First-principles data

Calculations on B3C2N3 (Imm2, orthorhombic) with r2SCANh yield a computed least direct gap of 2.40 eV and a density of 2.19 g/cm³. With HSE06 hybrid DFT, we obtain for Cs2CuInCl6 (Imm2, orthorhombic) a computed least direct gap of 2.01 eV. Calculations on TiVF6 (Fm-3m, cubic) with r2SCANh yield a computed least direct gap of 1.36 eV and a density of 2.98 g/cm³. With HSE06 hybrid DFT, we obtain for NaPS2 (R-3m) a computed least direct gap of 1.85 eV, a density of 2.68 g/cm³ and an energy above competing phases of 397 meV/atom. Calculations on CaSnN2 (R-3m, rhombohedral) with r2SCAN meta-GGA yield a computed least direct gap of 2.16 eV. In experiments on CaSnN2 (R-3m), the band gap is 2.3 eV (UV-vis diffuse reflectance). With r2SCAN+U+rVV10, we obtain for AgPdMoCl6 (C2/m, monoclinic) a computed least direct gap of 0.76 eV. With DFT (PBE), we obtain for CsTl4Cl5 (I4/m, tetragonal) a computed least direct gap of 3.18 eV. With r2SCAN meta-GGA, we obtain for NaC2N3 (C2, monoclinic) a computed least direct gap of 3.20 eV. Calculations on Cs5Au3O2 (Pbam, orthorhombic) with HSE06 hybrid DFT yield a computed least direct gap of 1.82 eV. With r2SCAN+rVV10, we obtain for CsHgI3 (Pnma, orthorhombic) a computed least direct gap of 1.99 eV. With HSE06 hybrid DFT, we obtain for N2IO6Br (P1, triclinic) a computed least direct gap of 2.98 eV. Calculations on Rb2PtSe2 (Immm) with HSE06 hybrid DFT yield a computed least direct gap of 2.69 eV. Calculations on LiBaBr3 (Pnma, orthorhombic) with HSEsol yield a computed least direct gap of 5.92 eV, a density of 4.52 g/cm³ and an energy above competing phases of 5 meV/atom. With HSE06 hybrid DFT, we obtain for YAcPdSe2S (Cmcm, orthorhombic) a computed least direct gap of 1.42 eV. With HSE06 hybrid DFT, we obtain for rock-salt YN (Fm-3m, cubic) a computed least direct gap of 1.54 eV. In experiments on it, the smallest direct gap is 1.45 eV (powder, optical absorption edge). With r2SCAN+rVV10, we obtain for KCuS (Pnma, orthorhombic) a computed least direct gap of 1.91 eV. With HSE06 hybrid DFT, we obtain for LiScSe2 (P42/mmc) a computed least direct gap of 1.64 eV. With HSE06 hybrid DFT, we obtain for MgHfF6 (P4_2/m, tetragonal) a computed least direct gap of 9.49 eV. With HSE06 hybrid DFT, we obtain for Ba2LaBiO6 (I4/m) a computed least direct gap of 3.96 eV, a density of 7.07 g/cm³ and an energy above competing phases of -67 meV/atom. As measured, Ba2LaBiO6 (monoclinic double perovskite, C2/m) has an optical gap of 1.77 eV (powder, diffuse reflectance). With HSE06 hybrid DFT, we obtain for Rb2As2Te (P2_1, monoclinic) a computed least direct gap of 1.86 eV, a density of 3.95 g/cm³ and an energy above competing phases of 78 meV/atom. With r2SCAN+rVV10, we obtain for NdBi2O4Cl (P4/mmm, tetragonal) (remark: 4f levels left out) a computed least direct gap of 1.96 eV. Calculations on Na2GeN2 (I-42d, tetragonal) with HSE06 hybrid DFT yield a computed least direct gap of 3.10 eV and a density of 3.89 g/cm³. Calculations on MnFeSe2 (Ibam, orthorhombic) with HSE06 hybrid DFT yield a computed least direct gap of 1.68 eV. With r2SCAN meta-GGA, we obtain for ZrTeO4F2 (P1, triclinic) a computed least direct gap of 3.54 eV. With HSE06 hybrid DFT, we obtain for Fe2B2O5 (P-1) a computed least direct gap of 3.68 eV. Measurements on it find a band gap of 3.6 eV (absorption edge from diffuse reflectance). With HSE06 hybrid DFT, we obtain for Cs2KBiF6 (I4/m, tetragonal) a computed least direct gap of 6.52 eV. Calculations on NiMn3O8 (R-3m, rhombohedral) with r2SCAN+U yield a computed least direct gap of 1.77 eV. Calculations on Pd3Se2S4 (P2_1/c, monoclinic) with HSE06 hybrid DFT yield a computed least direct gap of 1.79 eV. With r2SCANh, we obtain for SrPb2TeO6 (Fm-3m, cubic) a computed least direct gap of 3.44 eV, a density of 7.92 g/cm³ and an energy above competing phases of 124 meV/atom. With HSE06 hybrid DFT, we obtain for Tl2PbCdSe4 (I-42m) a computed least direct gap of 0.80 eV. Calculations on PdGa2Br8 (C2/m, monoclinic) with HSE06 hybrid DFT yield a computed least direct gap of 2.77 eV. Calculations on SnClF (Pnma, orthorhombic) with HSE06 hybrid DFT yield a computed least direct gap of 4.31 eV.